Simulation summary

compound	symmetry	system	expt.	method	remark	result
Ga₄InRhY	P4/mmm	V_Y⁰, 28-atom cell, from the pure elements	-	r2SCAN+SOC	-	energy of formation 2.87 eV
BiC₄Y₈	C2/m	-	-	DFT (r2SCAN)	-	cell parameter a 17.55 Å; unit-cell parameter b 3.647 Å; length of lattice vector c 11.97 Å; crystal density 5.563 g/cm3; mean nearest-neighbour distance 2.553 Å; lattice parameter β (conventional cell) 131.0 deg
Zr2Pt2Ga	C2/c	(010) surface, 5.6 Å film	-	DFT (r2SCAN)	-	mean density of states in a window of roughly ±0.2 eV centred on EF 0.748 states/eV per atom
LiFeSn2O6	C2/c	-	-	HLE16	not the ground state	largest local spin magnetic moment μ_spin 3.957 μ_B
Al₆CoFe₅	Cmmm	-	-	r2SCAN+rVV10	-	calculated bandgap energy 0.00 eV
Co₂Fe₃Ni₇ (001) surface	C2	6.0 Å film	-	DFT (PBEsol)	-	mean nearest-neighbour distance 2.433 Å; height difference between the highest and lowest nuclei in the film 3.994 Å; shortest interatomic distance 2.426 Å
Y2IrNi	Fm-3m	Zr substituting for Y, 1 in 16	-	hybrid DFT (HSE06)	-	mean density of states in a window of roughly ±0.4 eV centred on EF 0.436 states/eV per atom
AlCo₃Ga₂ (110) surface	P4/mmm	4.0 Å film	-	hybrid DFT (HSE06)	-	mean density of states in a window of roughly ±0.2 eV centred on EF 0.207 states/eV per atom; spin polarisation near the Fermi level 35.75 %; largest local spin magnetic moment μ_spin 1.770 μ_B
PdCu2	I4/mmm	(001) surface, 17.8 Å film	-	DFT (r2SCAN)	-	electron work function 4.42 eV
Al₃RhRu₂ (110) surface	P4/mmm	8.4 Å film	-	WC	-	mean density of states in a window of roughly ±0.2 eV centred on EF 0.730 states/eV per atom
CoGe₂PdSi₂ (11-20) surface	R3m	5.9 Å film	-	DFT (PBEsol)	-	mean density of states in a window of roughly ±0.2 eV centred on EF 0.616 states/eV per atom
cubic double perovskite strontium aluminum niobate	-	Ta_Nb, 1 in 4	-	DFT (PBEsol)	doubtful	substitutional energy -0.67 eV
cadmium selenide	P4₂/mnm	-	CdSe (α, P63mc): formation enthalpy = -147.7 kJ/mol (298.15 K, second-law evaluation, Knudsen effusion vapour pressure)	PET-MAD-S 1.6 (machine-learned potential)	-	formation energy -0.72 eV atom⁻¹
HfIn₄N₈Zr₃	I4mm	-	-	r2SCAN+SOC	-	calculated bandgap energy 0.00 eV
HfMgSc₂ (10-10) surface	R-3m	5.5 Å film	-	DFT (r2SCAN)	-	mean density of states in a window of roughly ±0.2 eV centred on EF 1.396 states/eV per atom
AgAu₂CuGe₈P₈	P2	-	-	DFT-LDA	-	mean density of states in a window of roughly ±0.4 eV centred on EF 0.328 states/eV per atom
PtRu (10-11) surface	R-3m	4.7 Å film	-	hybrid DFT (HSE06)	-	electron work function 5.37 eV
Nb₄Ti₄Zn (100) surface	I4/mmm	14.0 Å film	-	DFT (r2SCAN)	-	mean nearest-neighbour distance 2.755 Å; height difference between the highest and lowest nuclei in the film 12.41 Å; shortest interatomic distance 2.718 Å
MgScZr2	-	(110) film, about 9 Å thick, with Zn for the outermost Mg	-	DFT (PBEsol)	-	mean nearest-neighbour distance 2.935 Å; distance between the outermost atomic planes 6.711 Å; substituent–host NN distance in the slab 2.853 Å
Au₁₉Cu₁₄Pt₂	P1	close pair	-	EAM (force field)	-	defect pairing energy (negative when pairing is favourable) -0.113 eV
mercury selenide	-	V_Hg⁰ in a sheet, 32-atom cell	-	r2SCAN+rVV10	-	valence band maximum below the vacuum level 5.57 eV
zinc-blende gallium nitride	-	Te_Ga, 1 in 16	undoped GaN (F-43m): band gap = 3.28 eV	hybrid DFT (HSE06)	-	calculated maximum gap around the Fermi energy 1.669 eV; calculated energy of the lowest unoccupied state relative to the highest occupied state 0.000 eV
BeHg₃S₄	P-43m	-	-	hybrid DFT (HSE06)	-	calculated bandgap energy 1.35 eV
Cl₅Fr₂MoO	I4mm	-	-	SOGGA	-	largest local spin magnetic moment μ_spin 0.810 μ_B
Ag₃La₄Sn (100) surface	I4/mmm	13.5 Å film	-	r2SCAN+SOC	-	electron work function 3.10 eV
LaMnO₆Sb (11-20) surface	P312	5.1 Å film	-	HISS	-	conduction band minimum below the vacuum level 4.62 eV
HfNiSi₂Ta (010) surface	C2/m	3.8 Å film	-	DFT (r2SCAN)	-	mean nearest-neighbour distance 2.441 Å; height difference between the highest and lowest nuclei in the film 2.507 Å; shortest interatomic distance 2.331 Å
ScPd	Pm-3m	In substituting for Pd, 1 in 16	-	DFT (r2SCAN)	-	substitutional energy 1.04 eV
rhombohedral Bi2Se3	R-3m	Ti substituting for Bi, 1 in 14	undoped Bi2Se3 (tetradymite, R-3m): band gap = 0.27 eV (298 K)	rVV10	-	calculated maximum gap around the Fermi energy 0.555 eV; calculated energy of the lowest unoccupied state relative to the highest occupied state 0.000 eV
ordered Sn₀.₂Ge₀.₄Si₀.₄	P-1	Al_Sn, 1 in 6	-	hybrid DFT (HSE06)	doubtful: it includes the strain energy of another functional's geometry	substitutional energy 0.36 eV
NiScSn (100) surface	Pnma	13.2 Å film	-	GAM	doubtful: it includes the strain energy of another functional's geometry	E_surf 1.58 J m⁻²
TlSe-type InGaTe2	I4/mcm	-	-	SCAN	-	calculated energy of the lowest unoccupied state relative to the highest occupied state 0.025 eV